Calculated properties

According to r2SCAN, the (110) surface of V2MoRu (Fm-3m) (4.2 Å film) has a mean distance to the nearest neighbour of 2.437 Å, a distance between the film's outermost nuclei of 2.058 Å and a shortest distance between two atoms of 2.431 Å. At the PBE level, a sodium-for-zinc substitution in calcite-type ZnCO$_{3}$ (1 in every 8 substituted) (remark: doubtful) shows a net spin moment of the cell of 0.457 μB and a largest spin moment on one atom of 0.015 μB. According to PBE, a lanthanum-for-hafnium substitution in tetragonal HfO$_{2}$ (+0.75% biaxial strain in the (001) plane, 1/8 doping) has a substitution energy of 2.70 eV. At the GFN1-xTB (tight binding) level, TaW$_{2}$MoS$_{8}$ (P1) shows a bulk modulus of 59 GPa. At the r2SCAN+rVV10 level, Pb$_{4}$SnS$_{4}$Se (I4mm) shows a mean electron effective mass of 0.24 electron masses. According to WC, the (001) surface of Ta2TiC3 (Immm) (9.4 Å film) (remark: doubtful: it includes the strain energy of another functional's geometry) has a surface energy of 3.97 J/m². At the SevenNet-0 (machine-learned potential) level, Al2In4SbAs4P (P1) shows a shear modulus (Hill average) of 20.11 GPa, a Young's modulus (Hill average) of 53.12 GPa, a highest zone-centre vibration of the computed cell of 361.7 cm⁻¹, an energy of mixing from In6SbAs4P and Al6SbAs4P in the Cm structure of -3.061 meV/atom, a Poisson's ratio (Hill average) of 0.321 and a Vickers hardness (empirical estimate) of 3.036 GPa. At the PBE+D3(BJ) level, In$_{2}$AlGaS$_{6}$ (P1) shows a mean electron effective mass of 0.27 electron masses. According to LDA, a 2D sheet of WS$_{2}$ (P6$_{3}$/mmc) (3L) has an ionization potential of 5.36 eV. When WS2 (R3m) is measured, the ionisation energy is 5.74 eV (film, 1 layer). At the PET-OMat-S (machine-learned potential) level, HfTiGe$_{2}$Si$_{2}$ (C2) shows a formation energy of -0.43 eV per atom. At the PBE level, the (001) surface plane of alpha-MnS (20.4 Å slab) (remark: not the ground state) shows a surface energy of 0.32 J/m². According to r2SCAN, a neutral arsenic-site vacancy (next to 2 Al) in Ba$_{3}$AlAs$_{3}$ (Cmce) (pure-element reservoirs, 28-atom supercell) (remark: doubtful: it includes the strain energy of another functional's geometry) has a formation energy of 3.28 eV.